We ran HSE06 on Ca2PbTe3 (Immm) and found that its cell volume per atom is 33 Å3/atom.

When Pb2Sn2S3Se (R-3m) (-3% uniaxial strain along [0001]) is calculated with PBEsol, the cell volume per atom is 25 Å3/atom.

We ran r2SCAN on AlSiCN (P3m1) and found that its cell volume per atom is 10 Å3/atom.

We ran r2SCAN+SOC on Ag3CuIn2 (Pm) and found that its cell volume per atom is 18 Å3/atom.

When MgSbSeSI (C2/m) is calculated with vdW-DF, the cell volume per atom is 29 Å3/atom.

We ran r2SCAN on CaZrRhAl (F-43m) and found that its cell volume per atom is 18 Å3/atom.

We ran MACE-MPA-0 (machine-learned potential) on Ti4MoNi (P4/mmm) and found that its cell volume per atom is 16 Å3/atom.

When Zn2GaAl2 (P-3m1) is calculated with HSE06, the cell volume per atom is 18 Å3/atom.

We ran r2SCAN+D3(BJ)+SOC on TaPd5 (Cmmm) (+1.6% isotropic strain within the (010) plane) and found that its cell volume per atom is 15 Å3/atom.

We ran SG4 on CuAlCl4 (I-4) and found that its cell volume per atom is 26 Å3/atom. Experiment gives CuAlCl4 (Pna21) a volume of 25.06 Å³/atom (293 K, diffraction).

When SrMg2P2 (P-3m1) is calculated with r2SCAN, the cell volume per atom is 23 Å3/atom.

We ran HSE12s on AlGaTe3 (Cc) (+1% isotropic strain within the (100) plane) and found that its cell volume per atom is 33 Å3/atom.